{"formula": "MoHfSi2C4", "sg": "P3m1", "case": "+2% biaxial strain in the (0001) plane", "xc": "SOGGA11", "remark": "doubtful: the average over energy may be far from the value at the Fermi level itself, and can even change the other way", "density of states within about 0.2 eV of the Fermi level [states/eV per atom]": 0.326}
{"formula": "Mg2GeZn2O5", "sg": "R3m", "xc": "PBEsol", "lowest optical phonon at the zone centre (negative if imaginary) [cm⁻¹]": -61.46}
{"formula": "TaCuAl", "sg": "P-62m", "xc": "PBEsol", "bulk modulus [GPa]": 173}
{"formula": "BiCuO2", "sg": "P63/mmc", "xc": "LDA", "bulk modulus [GPa]": 116}
{"formula": "TaNbGe", "sg": "Fmmm", "case": "+1% uniaxial strain along [001]", "xc": "HSE06", "lowest optical phonon at the zone centre (negative if imaginary) [cm⁻¹]": 43.33}
{"formula": "Nb5V2", "sg": "R-3m", "xc": "HSE06", "formation energy [eV/atom]": 0.1}
{"formula": "CuCrO2", "sg": "Cmcm", "case": "+3% uniaxial strain along [100]", "xc": "LDA", "net magnetic moment [μB/atom]": 0.0}
{"formula": "SrCa2Sb2", "sg": "P-3m1", "xc": "EV93", "mean electron effective mass [m_e]": 0.59}
{"formula": "PtCo4Sc5", "sg": "P4/mmm", "xc": "PET-OMat-S (machine-learned potential)", "remark": "without LO-TO splitting", "highest zone-center phonon frequency [cm-1]": 305}
{"formula": "I8Br3Cl", "sg": "P1", "xc": "HSE06+D3(BJ)", "volume [Å³/atom]": 39}
{"formula": "RhPt", "sg": "P4/mmm", "xc": "OFR2", "remark": "doubtful", "mean Fermi velocity [10⁵ m/s]": 3.923}
{"formula": "AuRuZrSc", "sg": "P4mm", "case": "on the lattice of ScZrRuRh", "xc": "r²SCAN", "resistivity times mean free path, ρλ (along c) [10⁻¹⁶ Ω m²]": 8.945}
{"formula": "HgCdTe2", "sg": "P-4m2", "case": "at 8 GPa", "xc": "LDA", "volume [Å³/atom]": 29}
{"formula": "Al2Ru3Ta", "sg": "Cmmm", "xc": "r²SCAN", "phonon-limited resistivity at 300 K [μΩ cm]": 8}
{"formula": "RuMn2Cr", "sg": "Fm-3m", "xc": "MACE-MPA-0 (machine-learned potential)", "bulk modulus [GPa]": 156}
{"formula": "KBiS2", "sg": "P-3m1", "xc": "DSH", "calculated smallest direct gap [eV]": 2.652, "expt.": "KBiS2 (alloy, Fm-3m): band gap 1.23 eV (diffuse reflectance)"}
{"formula": "CrB", "sg": "Cmcm", "case": "+2.4% shear strain between [100] and [010]", "xc": "r²SCAN", "remark": "without LO-TO splitting", "highest zone-center phonon frequency [cm-1]": 835}
{"formula": "Ti3Si4C7", "sg": "R3m", "case": "+1% biaxial strain in the (10-10) plane", "xc": "BEEF-vdW", "energy relative to the unstrained cell [meV/atom]": 2.847, "mean in-plane stress, positive in tension [GPa]": 3.950}
{"formula": "ZnAgPd2", "sg": "P4/mmm", "xc": "BLYP", "density of states within about 0.2 eV of the Fermi level [states/eV per atom]": 0.240}
{"formula": "HfMo3Ga2C2", "sg": "P3m1", "xc": "r²SCAN", "resistivity from phonons at 300 K (in the basal plane) [μΩ cm]": 35.33, "resistivity from phonons at 300 K (along c) [μΩ cm]": 352.4, "electron-phonon coupling constant λ": 0.768, "electrons' mean free path at 300 K [nm]": 2.922}
{"formula": "B19 PdTi", "xc": "optB88-vdW", "lowest optical phonon at the zone centre (negative if imaginary) [cm⁻¹]": 77.79}
{"formula": "Mg4SeTe3", "sg": "Cmmm", "xc": "r²SCAN", "formation energy [eV/atom]": -1.1}
{"formula": "Cd2ZnS3", "sg": "P-3m1", "xc": "PBEsol", "volume [Å³/atom]": 18}
{"formula": "Al3RhCa2", "sg": "R-3m", "xc": "MACE-MPA-0 (machine-learned potential)", "shear modulus (Hill average) [GPa]": 44.37, "Young's modulus (Hill average) [GPa]": 110.6, "elastic constant C11 [GPa]": 129.7, "elastic constant C12 [GPa]": 42.36, "elastic constant C13 [GPa]": 45.60, "elastic constant C33 [GPa]": 128.9}